Calculations on Pb7LaGdTh7Cl48 [P1] with r2SCAN+rVV10 yield a ρ_calc of 4.25 g/cm3, a signed distance to the hull of all other phases (positive above) of 84 meV/atom and a cohesive energy (E_coh) of 4.31 eV atom⁻¹.

With r2SCAN+rVV10, we obtain for the (110) facet of FrPaO3 [Pm-3m] a surface energy per unit area of 0.94 J/m².

With PBE0, we obtain for Sr16Hf7TeO32 [Pm] (no spin) a calculated E_g of 3.89 eV.

Calculations on the (100) facet of RbW2O6 [Pmma] with r2SCAN yield a workfunction of 2.97 eV.

Calculations on Ca3Si2Se6 [C2/m] with r2SCAN yield a compression modulus of 32 GPa.

As measured, Ag2CdSiS4 (Pmn21) has a band gap of 2.56 eV (powder, diffuse reflectance). Calculations on wurtz-stannite Ag2CdSiS4 with HSE06 yield a calculated smallest direct gap of 2.21 eV and a calculated band gap with SOC of 2.20 eV.

With r2SCAN+rVV10, we obtain for MgHf(BO3)2 [R-3] a ρ_calc of 5.50 g/cm3, a signed distance to the hull of all other phases (positive above) of 4 meV/atom and a cohesive energy (E_coh) of 6.92 eV atom⁻¹.

Calculations on Bi2P3N7 [P-421m] with r2SCAN yield a calculated E_g of 2.46 eV.

Calculations on the (031) facet of SnSi9 [Imm2] with r2SCAN (remark: may be polar) yield a surface energy per unit area of 1.45 J/m².

With r2SCAN, we obtain for the (20-21) facet of YHfPd6 [P63/mmc] a surface energy per unit area of 1.83 J/m².

With HSE06, we obtain for MgZnGeSeBrCl3 [P3m1] a calculated E_g of 2.93 eV.

With r2SCAN, we obtain for Al2Si2O7 [P21/c] a compression modulus of 186 GPa.

Calculations on Ru4ZnSi3 [P4/mmm] with r2SCAN yield a net spin moment of 0.00 μ_B/atom.

With r2SCAN, we obtain for Sc2B2Cl [P63/mmc] a modulus of elasticity in shear of 104 GPa and a modulus of elasticity of 241 GPa.

Calculations on AuAlTe2 [I-42d] with HSE06+D3 yield a calculated E_g of 1.40 eV.

With a fit to the RPA's screening (on r2SCAN's bands), we obtain for SrY2Te4 [I-42d] a reciprocal screening length of 1.23 Å⁻¹.